First-principles data

* HfGeMoO$_{6}$ [No. 102]: HSE06 hybrid DFT computed least direct gap 1.85 eV
* black dioptase (CuSiO$_{3}$) [No. 148]: HSE06 hybrid DFT computed least direct gap 4.31 eV [experiment: band gap 3.52 eV (dehydrated dioptase, powder, 300 K, UV-VIS reflectance)]
* Cs2CaMnBr6 [P-3m1]: HSE06 hybrid DFT computed least direct gap 4.65 eV
* MoH5C9O3F3 [P1]: HSE06 hybrid DFT computed least direct gap 4.13 eV, computed band gap with spin-orbit coupling 4.13 eV
* HfNpCe$_{2}$N$_{6}$ [No. 14]: HSE06 hybrid DFT computed least direct gap 2.07 eV
* LaHoH2I4 [P-6m2]: HSE06 hybrid DFT (remark: 4f levels left out) computed least direct gap 3.64 eV, computed band gap with spin-orbit coupling 3.43 eV, computed least direct gap with spin-orbit coupling 3.53 eV
* NiK$_{2}$P$_{2}$O$_{6}$ [No. 166]: HSE06 hybrid DFT computed least direct gap 5.03 eV
* HfAg$_{2}$Te$_{3}$ [No. 12]: HSE06 hybrid DFT computed least direct gap 1.16 eV, computed band gap with spin-orbit coupling 0.89 eV, computed least direct gap with spin-orbit coupling 1.10 eV
* PbTl$_{4}$I$_{6}$ [No. 55]: HSE06 hybrid DFT computed least direct gap 2.84 eV, computed band gap with spin-orbit coupling 2.25 eV, computed least direct gap with spin-orbit coupling 2.25 eV [experiment: band gap 2.35 eV (295 K, optical absorption edge)]
* KTaBr6 [F-43m]: HSE06 hybrid DFT computed least direct gap 2.73 eV, computed band gap with spin-orbit coupling 2.54 eV, computed least direct gap with spin-orbit coupling 2.54 eV
* TlAlTe2 [C2/m]: HSE06 hybrid DFT computed least direct gap 1.44 eV, computed band gap with spin-orbit coupling 1.05 eV, computed least direct gap with spin-orbit coupling 1.22 eV
* CaGaB3O7 [Cmme]: HSE06 hybrid DFT computed least direct gap 6.95 eV, computed band gap with spin-orbit coupling 6.75 eV
* C$_{6}$H$_{20}$Br$_{2}$N$_{2}$O$_{2}$ [No. 2]: HSE06 hybrid DFT computed least direct gap 6.30 eV, computed band gap with spin-orbit coupling 6.21 eV
* AcCe$_{2}$Rb$_{3}$S$_{6}$ [No. 12]: HSE06 hybrid DFT computed least direct gap 3.17 eV
* ZrGaTlCl$_{6}$ [No. 163]: r2SCAN+rVV10 computed least direct gap 2.82 eV, computed band gap with spin-orbit coupling 2.71 eV
* TlKSO$_{4}$ [No. 11]: r2SCAN meta-GGA computed least direct gap 5.04 eV, computed band gap with spin-orbit coupling 4.72 eV
* FeRb$_{2}$Cl$_{4}$ [No. 139]: r2SCAN+U+rVV10 computed least direct gap 3.40 eV
* C12H28Cl2CuN4O10 [P-1]: r2SCAN+rVV10 computed least direct gap 2.55 eV
* C$_{8}$H$_{16}$Cl$_{5}$NbO$_{2}$ [No. 2]: HSE06 hybrid DFT computed least direct gap 3.55 eV, computed band gap with spin-orbit coupling 3.51 eV
* Ba2Cu3O6 [P2/m]: HSE06 hybrid DFT computed least direct gap 1.68 eV
* NbFr$_{2}$SCl$_{5}$ [No. 107]: HSE06 hybrid DFT computed least direct gap 3.14 eV, computed band gap with spin-orbit coupling 3.00 eV, computed least direct gap with spin-orbit coupling 3.10 eV
* CaZnC$_{2}$O$_{6}$ [No. 148]: GW (G0W0@r2SCAN) computed least direct gap 8.53 eV, quasiparticle weight at valence top 0.80, quasiparticle weight at conduction bottom 0.84, computed band gap with spin-orbit coupling 7.53 eV, computed least direct gap with spin-orbit coupling 8.52 eV
* Na2CaPbCl8 [P2/m, No. 10]: HSE06 hybrid DFT computed least direct gap 1.86 eV, computed band gap with spin-orbit coupling 1.83 eV, computed least direct gap with spin-orbit coupling 1.89 eV
* CaLaFeVO6 [Pc]: HSE06 hybrid DFT computed least direct gap 2.38 eV